Simulation summary

Ge2N2O (No. 36), -1% biaxial strain in the (010) plane by AM05 → calculated minimum vertical band gap 2.813 eV
PbZrO2Se (No. 123), at 6 GPa by PBE0 → calculated minimum vertical band gap 2.145 eV
rutile GeO2 (P42/mnm) by HSE06@PBE → calculated minimum vertical band gap 2.962 eV; vs measured: optical gap = 5.35 eV (rutile, direct-allowed transition)
Mg3Zn2CdO6 (Pm) by HSE06@PBE → calculated minimum vertical band gap 2.789 eV
BiSb3Pb4O14 (R-3m), on the lattice of BiSb3Sn4O14 by HSE06@PBE → calculated minimum vertical band gap 2.262 eV
cubic perovskite LaAlO3, +1.2% biaxial strain in the (111) plane by PBE+D3(BJ) → calculated minimum vertical band gap 3.384 eV; vs measured: unstrained LaAlO3 (R-3c): band gap = 5.6 eV (single crystal, optical measurement)
Hf2SiN4 (Cc) by HSE06@PBE → calculated minimum vertical band gap 3.698 eV
B-Ta2O5 by PBE0@PBE → calculated minimum vertical band gap 5.918 eV; vs measured: Ta2O5 (Amm2): band gap = 4.0 eV (powder, diffuse reflectance)